Simulation summary

Ga2NP [P3m1, no. 156], under biaxial strain of +3% in the (0001) plane, other dimensions fixed by PBE => nearest-neighbor distance averaged over all atoms 2.120 Å, shortest center-to-vertex distance in the N coordination polyhedron 1.990 Å, longest N bond length in the first coordination shell 2.186 Å
cubic double perovskite La2CoFeO6 by PBEsol => net magnetic moment μ 0.50 μB/atom
Co2Ni2GeSi3 [Pm, no. 6], +2% [001] uniaxial strain by PBE => density of states within about 0.2 eV of the Fermi energy 0.354 states/eV per atom
α-Ga2O3 [R-3c], -1% biaxial strain in the (11-20) plane by PBE => strain along the (11-20) plane normal 0.782 %
MoSbF [P-6m2, no. 187], cell parameters taken from MoAsF by PBE+D3(BJ) => nearest-neighbor distance averaged over all atoms 2.552 Å, average of the 9 shortest interatomic distances from the Sb site 2.852 Å
titanium monoselenide (TiSe) [Pnma, no. 62], +2.4% [100] uniaxial strain by PBEsol => longest Se bond length in the first coordination shell 2.701 Å, strain averaged over the two transverse directions -0.985 %
Cu3InAlO6 [R3m, no. 160] by PBEsol => net magnetic moment μ 0.22 μB/atom
CoCu [P-6m2, no. 187] by PBEsol => atomic volume 10.9 Å^3/atom
Pb5SSe4 [I4/mmm], -1.5% biaxial strain in the (110) plane by PBEsol => E(ε) − E(0) 6.396 meV per atom, half-trace of the in-plane stress tensor (compression negative) -2.498 GPa
GeSi4 [R3m, no. 160], +3% [0001] uniaxial strain by LDA => hole eff. mass (directional harmonic avg.) 0.189 m_e
WHfO4 [Cmmm], on the lattice of WTiO4 by r²SCAN+rVV10 => density of states within about 0.2 eV of the Fermi energy 0.559 states/eV per atom
1T-titanium disulfide [P-3m1, no. 164] by r²SCAN+rVV10 => atomic volume 19.3 Å^3/atom [expt.: volume 19.14 Å³/atom (diffraction)]
6H-SiC [P63mc], +2.4% biaxial strain in the (11-20) plane by HSE06@PBE => computed min. direct gap 4.023 eV [expt.: unstrained SiC (3C, F-43m): smallest direct gap 6.0 eV (298 K)]
VO2, sheet, on the lattice of WO2 by PBE => lowest optical-branch frequency at the BZ center (negative for an imaginary mode) 194.9 cm-1
AgGaSTe [R3m] by SevenNet-l3i5 (machine-learned potential) => lowest optical-branch frequency at the BZ center (negative for an imaginary mode) -44.83 cm-1
Na2TaNbO6 [P4/mmm, no. 123] by SevenNet-0 (machine-learned potential) => stiffness matrix element C44 67.50 GPa, ν_VRH 0.279, longitudinal sound velocity vl (polycrystalline) 7.645 km/s, polycrystalline shear wave velocity 4.234 km/s, ΘD (elastic) 601.1 K
LaPbAlTiO6 [F-43m, no. 216], +3% [001] uniaxial strain, lateral dimensions fixed by PBEsol => nearest-neighbor distance averaged over all atoms 2.081 Å, shortest center-to-vertex distance in the Ti coordination polyhedron 1.947 Å, longest Ti bond length in the first coordination shell 1.995 Å
vacancy-ordered double perovskite cesium tellurium chloride [Fm-3m, no. 225] by GLLB-SC => average electron effective mass 0.75 m_e
In2PO5 [P-1, no. 2], under biaxial strain of -1.5% in the (001) plane, other dimensions fixed by PBE => hole eff. mass (directional harmonic avg.) 2.117 m_e
WMoO6 [P4/mmm, no. 123], P = 6 GPa by PBE => volume change -2.538 %
PbGa2H2 [P-3m1, no. 164] by r2SCAN => density of states within about 0.2 eV of the Fermi energy 0.145 states/eV per atom
BaAlGaO3F2 [P-62c, no. 190] by PBE+D4 => average electron effective mass 0.41 m_e
NaFe3F10 [I-42m, no. 121] by PBE+U => enthalpy of formation -2.55 eV atom⁻¹
Sn2PO4Cl [Ama2, no. 40], (001)-plane biaxial strain: +1.6% by PBEsol => hole eff. mass (directional harmonic avg.) 0.689 m_e, E(ε) − E(0) 1.799 meV per atom, half-trace of the in-plane stress tensor (compression negative) 1.262 GPa
barium aluminum tantalate (Ba2AlTaO6) [P4/mmm, no. 123] by r²SCAN+D3(BJ)-ATM => stiffness matrix element C33 245.9 GPa, stiffness matrix element C44 134.6 GPa, ν_VRH 0.225, longitudinal sound velocity vl (polycrystalline) 6.682 km/s, polycrystalline shear wave velocity 3.982 km/s, ΘD (elastic) 561.3 K
RuPdPt2Ge4 [Pm] by PBE (remark: doubtful: it includes the strain energy of another functional's geometry) => enthalpy of formation -0.42 eV atom⁻¹
HfWS2Se2, two-dimensional (2D) nanosheet by PBEsol => enthalpy of formation -0.90 eV atom⁻¹
Na2Pt [P63/mmc, no. 194], under biaxial strain of +1.5% in the (10-10) plane, other dimensions fixed by MACE-MPA-0 (machine-learned potential) => lowest optical-branch frequency at the BZ center (negative for an imaginary mode) -29.22 cm-1
Ti2CN [R-3m, no. 166], under biaxial strain of +3% in the (0001) plane, other dimensions fixed by PBEsol => nearest-neighbor distance averaged over all atoms 2.165 Å, shortest center-to-vertex distance in the Ti coordination polyhedron 2.163 Å, longest Ti bond length in the first coordination shell 2.171 Å
SnSi3 [P-4m2, no. 115], (001)-plane biaxial strain: +3% by LDA => atomic volume 23.5 Å^3/atom
Cs4HFBr2 [Cmmm, no. 65] by WC (remark: doubtful) => hole eff. mass (directional harmonic avg.) 5.234 m_e
CsNa3S2 [C2/m, no. 12] by PBEsol => enthalpy of formation -1.03 eV atom⁻¹